First-principles data

MoWSe₆ (Amm2) | LDA | V/N 24 Å³ per atom
Sr₂CuSi (R3m) | PBEsol | V/N 30 Å³ per atom
Nb3Rh (Fm-3m) | PBEsol | V/N 16 Å³ per atom; vs experimental value: Nb3Rh (Pm-3n): volume = 16.73 Å³/atom (diffraction)
Cu₄Zn₅ (I4/mmm) | AM05 | V/N 12 Å³ per atom
SrSiV₂O₈ (P-3) | HSE06 | V/N 13 Å³ per atom
Zr₂FePtSb₂ (I-42d) | r2SCAN | V/N 20 Å³ per atom
CsBaIrH₆ (F-43m) | PBEsol | V/N 16 Å³ per atom
silicon phosphide (R-3m) | PET-MAD-S 1.6+D3(BJ) (machine-learned potential) | V/N 20 Å³ per atom; vs experimental value: SiP (Cmc21): volume = 20.64 Å³/atom (293 K, diffraction)
Pd₄AuIn (C2/m) | r2SCAN | V/N 16 Å³ per atom
AlInO2 (I4mm) | B3PW91 | V/N 15 Å³ per atom
TiGeTe₆ (C2/m) | PET-OMat-S+D3(BJ) (machine-learned potential) | V/N 28 Å³ per atom
FeB-type HfSi (Pnma) | PBEsol | V/N 17 Å³ per atom; vs experimental value: volume = 16.97 Å³/atom (diffraction)
Ba₂Cu₂TeSe₂ (P-1) | r2SCAN | V/N 29 Å³ per atom
CaLaPdCu (Pm) | optB88-vdW | V/N 24 Å³ per atom
BaPdIn (C2/m) | PET-OMat-S (machine-learned potential) | V/N 31 Å³ per atom
LiLuS₂ (I4₁/amd) | r2SCAN+D3(BJ) | V/N 19 Å³ per atom
VW₃N₄ (Imm2) | r2SCAN+SOC | V/N 10 Å³ per atom
In₄N₃As (P3m1) | PBEsol | V/N 18 Å³ per atom
CsScCdBr₆ (P312) | PET-MAD-S 1.6 (machine-learned potential) | V/N 39 Å³ per atom
CsRbV₂N₄ (F-43m) | BEEF-vdW | V/N 18 Å³ per atom
MoFePtNi (I-4m2) | PBEsol | V/N 13 Å³ per atom
Pt₂Co₅Cu (Cmmm) | r2SCAN | V/N 12 Å³ per atom
Cu₂HfSe₃ (P2₁/m) | r2SCAN+D3(BJ) | V/N 21 Å³ per atom
Ta₃C₂ (R-3c) | PET-OMat-S (machine-learned potential) | V/N 13 Å³ per atom